Simulation summary

With HSE03, we obtain for an isolated sheet of ordered PbS0.5Se0.5 (remark: doubtful) an electron affinity of 2.90 eV.

With PBE, we obtain for CGeSi2 (space group P3m1) (at 8 GPa) a volume of 14.4 Å³/atom.

Calculations on B4CrMo (space group P6/mmm) with PBE yield a magnetic moment of 0.00 μB/atom.

With AM05, we obtain for Fe3Ni3AlSb (space group Amm2) (-1.5% biaxial strain in the (001) plane) a magnetic moment of 0.78 μB/atom.

With MACE-MPA-0 (machine-learned potential), we obtain for Ca3O9Sn2Zr (space group Cmmm) a volume of 13.8 Å³/atom.

In the lab, WSe2 (P63/mmc) shows a volume of 20.15 Å³/atom (diffraction). Calculations on 2H-WSe2 (space group P63/mmc) with GFN1-xTB (tight binding) yield a volume of 18.9 Å³/atom.

With PBE+D3, we obtain for GaBP2 (space group R3m) an elastic constant C13 of 42.88 GPa, an elastic constant C33 of 282.4 GPa, an elastic constant C44 of 74.68 GPa, a Poisson's ratio (Hill average) of 0.196, a Vickers hardness (empirical estimate) of 12.27 GPa and a longitudinal speed of sound in a polycrystal of 7.601 km/s.

Measurements on In (I4/mmm) find a volume of 26.14 Å³/atom (diffraction). Calculations on In (space group R-3m) with PBEsol yield a volume of 26.0 Å³/atom.

Measurements on unstrained Lu2O3 (cubic, Ia-3) find a band gap of 5.8 eV. Calculations on Lu2O3 (space group P-4m2) (on the lattice of Gd2O3) with HSE06 yield a theoretical smallest direct gap of 2.678 eV.

With PET-MAD-S 1.6+D3(BJ) (machine-learned potential), we obtain for Rb2MgZnF6 (space group P4/mmm) a volume of 13.4 Å³/atom.

Experimentally, OSn (P4/nmm) has a volume of 18.13 Å³/atom (296 K, diffraction). With LDA, we obtain for OSn (space group P63mc) a volume of 19.1 Å³/atom.

With PBE, we obtain for SnWO5 (space group Pm) (+1.6% biaxial strain in the (001) plane) (remark: doubtful) an electron effective mass of 0.58 m_e.

With PBE, we obtain for luzonite-type In0.25Ga0.75P (space group P-43m) a volume of 22.2 Å³/atom.

With PBE+D3(BJ), we obtain for TaWS2Se2 (space group P3m1) (+3% biaxial strain in the (0001) plane, other dimensions held) a mean distance to the nearest neighbour of 2.503 Å, a shortest distance from S to its first shell of neighbours of 2.450 Å and a longest distance from S to its first shell of neighbours of 2.474 Å.

When N5P3 (Imm2) is measured, a = 2.613 Å (powder XRD, on the paper's own axes). When N5P3 (γ, Imm2) at ambient pressure is measured, the density is 3.65 g/cm³. With PBEsol, we obtain for gamma-N5P3 (at 2 GPa) a lattice constant a of 2.613 Å, a lattice constant b of 12.83 Å, a lattice constant c of 4.368 Å, a density of 3.694 g/cm³, a mean distance to the nearest neighbour of 1.664 Å and a shortest distance from P to its first shell of neighbours of 1.581 Å.

Calculations on ordered NiGe0.5Si0.5 (space group Pmn21) (-2% biaxial strain in the (010) plane) with PET-OMat-S (machine-learned potential) yield a volume of 12.6 Å³/atom.

Calculations on In3Ga2N5 (space group R-3m) (on the lattice of Sc3Ga2N5) with PBE yield a hole mass (harmonic mean over directions) of 0.635 m_e.

With PET-OMat-S (machine-learned potential), we obtain for Al2NiRh (space group P4/mmm) a lowest optical phonon at the zone centre (negative if imaginary) of 123.8 cm⁻¹.

With PBE, we obtain for an isolated sheet of SSbScSeTe (-1% biaxial strain in its plane) a theoretical band gap of 1.38 eV.

With LDA, we obtain for Se2Zr (space group P-3m1) a volume of 23.7 Å³/atom.

With HSE06, we obtain for an isolated sheet of HfMoTe4 (+1.6% biaxial strain in its plane) a theoretical band gap of 0.00 eV.

With r2SCAN, we obtain for NbO4Sb (space group Cmmm) an electron effective mass of 0.25 m_e.

With LDA, we obtain for Si2Sn (space group P-3m1) a density of states within about 0.2 eV of the Fermi level of 0.313 states/eV per atom.

Calculations on AgAlO2 (space group P3m1) with MACE-MPA-0 (machine-learned potential) yield a formation energy of -1.71 eV/atom.

Calculations on Ba4SrZr5O15 (space group Cmmm) with PBE yield a lowest optical phonon at the zone centre (negative if imaginary) of -66.01 cm⁻¹.

With HSE06, we obtain for MnLi2Sn (space group Fm-3m) a magnetic moment of 1.23 μB/atom.

Calculations on AuCuTa6 (space group Pm-3) with EAM (force field) yield a bulk modulus of 152 GPa.

With r2SCAN+D3(BJ)-ATM, we obtain for Cs4BiTaCl12 (space group R-3m) (-0.5% biaxial strain in the (0001) plane) a volume of 31.9 Å³/atom.

With PBE+U, we obtain for Cr2O9Sr3Ti (space group P-3m1) a lattice constant a of 5.587 Å and a lattice constant c of 13.73 Å.

With SCAN, we obtain for CoFeSiZn (space group F-43m) (at 3 GPa) a density of states at the Fermi level of 0.554 states/eV per atom, a mean Fermi velocity of 3.599 10⁵ m/s, a spin polarisation near the Fermi level of -57.76 % and a largest spin moment on one atom of 2.712 μB.

With PBEsol+D3, we obtain for chalcopyrite AgGaTe2 a hole mass (harmonic mean over directions) of 0.101 m_e.

With PBEsol, we obtain for TiSiO4 (space group P-3m1) an electron effective mass of 1.21 m_e.